First-principles data

formula, space group, system, theory, remark, result, experiment
stannous telluride, Pnma, "+3.6% shear, axes [010] and [001]", HSE06 hybrid DFT, -, calculated band-gap energy 0.49 eV, "unstrained SnTe (rock salt, Fm-3m): band gap = 0.18 eV"
Fe3CoPtNi7, Pmmm, -, HSE12s, doubtful: the cell isn't fully relaxed, net magnetic moment μ 1.61 μ_B/atom, -
Ba3ZrTi2O9, P-3m1, -, r2SCAN meta-GGA, -, directionally averaged hole effective mass (harmonic mean) 1.218 mₑ, -
Pd8Te, I4/mmm, +2.25% uniaxial strain along [110], GFN1-xTB (tight binding), -, V/N 15.7 Å3/atom, -
Sc2Se2Te, R3m, -, r2SCAN meta-GGA, -, effective mass of electrons 0.51 mₑ, -
Sr2AuSn, Amm2, -, rev-vdW-DF2, doubtful: it relaxed to a cell whose proportions differ from the given one's by over 8%, V/N 31.9 Å3/atom, -
NbRu5Al4, P4/mmm, at 5 GPa, MS-PBEl, -, calculated band-gap energy 0.00 eV, -
WPt4, I4/m, -, DFT (PBEsol), -, ΔEf -0.29 eV/atom, -
La2MnPd3P4, P-4m2, -, DFT (PBEsol), not the ground state, frequency of the lowest Γ-point optical mode (negative values denote imaginary frequencies) 77.33 cm-1, -
COSe, R3m, at 1 gigapascals, rVV10, -, directionally averaged hole effective mass (harmonic mean) 1.888 mₑ, -
La3Ru2Ga3, C2/m, -, MS-PBEl, -, DOS near EF (about ±0.2 eV) 0.610 states/eV per atom, -
Sc2CoGaGe, C2/m, -1.5% [100] uniaxial strain, HSE06 hybrid DFT, -, DOS near EF (about ±0.2 eV) 0.395 states/eV per atom, -
MnPtZn2, I4/mmm, at 3 gigapascals, PBEsol+DMFT, -, largest persistent d-electron local moment in the paramagnet 3.427 Bohr magnetons; maximum instantaneous local moment of a d shell 3.564 Bohr magnetons, -
In4AlNSb4, R3m, -, r2SCAN meta-GGA, -, density 5.433 g/cc; avg. NN distance rNN 2.612 angstrom; cell parameter a 4.387 angstrom; unit-cell parameter c 54.30 angstrom; average distance from the N site to its 4 nearest neighbors 2.455 angstrom, -
Al4B3P7, Imm2, -, r²SCAN+rVV10, -, directionally averaged hole effective mass (harmonic mean) 0.318 mₑ, -
Mg2LaRh, Cmcm, -, r2SCAN meta-GGA, doubtful: it relaxed to a cell whose proportions differ from the given one's by over 8%, V/N 23.1 Å3/atom, -
Rb2GeSe2O8, R-3m, -, DFT (PBEsol), -, V/N 15.3 Å3/atom, -
MgGa6Al, P4/mmm, at 7.5 GPa, r2SCAN meta-GGA, -, DOS near EF (about ±0.2 eV) 0.331 states/eV per atom, -
Sc2PdSb3, P-4m2, +1.5% biaxial strain in the (001) plane, r2SCAN meta-GGA, -, cell parameter a 3.983 angstrom; unit-cell parameter c 8.743 angstrom; density 6.723 g/cc; avg. NN distance rNN 2.939 angstrom; d_min(Sb–first shell) 2.817 angstrom; maximum first-shell Sb–neighbour separation r_max 3.514 angstrom, -
Co2Ag3Al3, P4/mmm, -, DFT (PBEsol), -, net magnetic moment μ 0.11 μ_B/atom, -
WSeTe, P1, -, r²SCAN+D3(BJ), -, ΔEf -0.30 eV/atom, -
ZrAgSi, I4/mmm, -, WC, -, DOS near EF (about ±0.2 eV) 0.284 states/eV per atom, -
CdZn3Te4, I-42m, -, HSE06 hybrid DFT, -, calculated band-gap energy 1.93 eV, -
Sc6S, P-31m, -, MS2, -, DOS near EF (about ±0.2 eV) 1.250 states/eV per atom, -
Cs4F3Br, Pmmm, -, SevenNet-l3i5 (machine-learned potential), -, V/N 35.1 Å3/atom, -
Mg3Nb6O11, P-3m1, -0.75% (0001) biaxial strain, MN12-SX, -, calculated Eg (direct) 1.818 eV, -
carbon ditelluride, Pa-3, -, DFT-LDA, -, directionally averaged hole effective mass (harmonic mean) 0.445 mₑ, -
La2GaAl2Pb, P-6m2, with the lattice vectors of La2GaAl2Ge, DFT (PBEsol), -, DOS near EF (about ±0.2 eV) 0.412 states/eV per atom, -
TiMo4In, F-43m, on the lattice of TiFe4In, AM05, -, DOS near EF (about ±0.2 eV) 0.693 states/eV per atom, -
carbon bisulfide, Pnma, -, r²SCAN+D3(BJ), -, directionally averaged hole effective mass (harmonic mean) 1.583 mₑ, -
Nb4VRh5, P4/mmm, -, DFT (PBEsol), -, ΔEf -0.42 eV/atom, -
Ni2TeSe3, R-3m, -, rev-vdW-DF2, -, V/N 20.0 Å3/atom, -